Pd-Cu-Au-Sn compound PdCuAuSn (space group Pmm2) by r2SCAN meta-GGA -> average DOS within approximately ±0.2 eV of the Fermi level 0.347 states/eV per atom
barium strontium ruthenium oxide Ba$_2$SrRu$_3$O$_9$ (space group P4/mmm) by MACE-MPA-0 (machine-learned potential) -> softest optical mode frequency at q = 0 (negative if unstable) 67.73 1/cm
Ge$_2$SiN$_4$ (space group Cc), -3% uniaxial strain along [010], other dimensions held by r2SCAN meta-GGA -> low-frequency dielectric constant 10
Al5N2PAs2 (space group R3m) by PET-OMAD-S (machine-learned potential) (remark: without LO-TO splitting) -> highest Γ-point phonon frequency 693 1/cm
ZrSi$_7$C$_4$Ge$_4$ (space group P3m1) by PET-OMAD-S (machine-learned potential) (remark: without LO-TO splitting) -> highest Γ-point phonon frequency 753 1/cm
Mn-Fe-Ni compound MnFeNi$_6$ (space group P4/mmm), -0.8% biaxial strain in the (001) plane by GGA-PBE -> out-of-plane strain normal to (001) 0.860 %
Na$_2$Au$_2$TeSe (space group P4mm), at 1.5 GPa by DFT-LDA (remark: without LO-TO splitting) -> highest Γ-point phonon frequency 195 1/cm
NaZn2Ta3O10 (space group P4/mmm) by GGA-PBE -> softest optical mode frequency at q = 0 (negative if unstable) -180.7 1/cm
InGaSSe (space group P$\bar{6}$m2) by PBE+D3 -> electron effective mass m* 0.13 m0
Ga2TeSe (space group R3m), -3.6% biaxial strain in the (0001) plane by rev-vdW-DF2 -> theoretical band gap 0.5 eV [experiment: GaTe0.5Se0.5 (alloy, monoclinic, C2/m): band gap 1.8 eV (nanostructure, photoluminescence)]
hafnium zirconium oxide Hf$_2$Zr$_3$O$_{10}$ (space group R$\bar{3}$m), at 2 GPa by GGA-PBEsol -> lattice parameter a 3.561 angstrom, lattice constant c 43.61 angstrom, theoretical density 8.225 g/cm^3, mean nearest-neighbor separation 2.172 angstrom
cobalt nickel silicide Co$_2$Ni$_3$Si$_{10}$ (space group I4/mmm), -0.75% biaxial strain in the (001) plane by GGA-PBE -> theoretical band gap 0.0 eV
K3TaO8 (space group I-42m), +1.5% biaxial strain in the (001) plane by HSE06@PBE -> theoretical lowest direct band-gap energy E$_{dir}$ 5.772 eV
HgTe (space group F-43m), +2.4% uniaxial strain along [001], other dimensions held by Stillinger-Weber (force field) -> strain energy E$_s$ 3.367 meV per atom, σ$_{uniaxial}$ (tensile > 0) 1.317 GPa
Hf3TiN4 (space group Imm2) by r2SCAN meta-GGA -> average DOS within approximately ±0.2 eV of the Fermi level 0.263 states/eV per atom
Cd$_3$BN$_3$ (space group P4/mmm), +2% uniaxial strain along [100], other dimensions held by GGA-PBEsol -> average DOS within approximately ±0.2 eV of the Fermi level 0.083 states/eV per atom, strain energy E$_s$ 3.220 meV per atom, σ$_{uniaxial}$ (tensile > 0) 3.854 GPa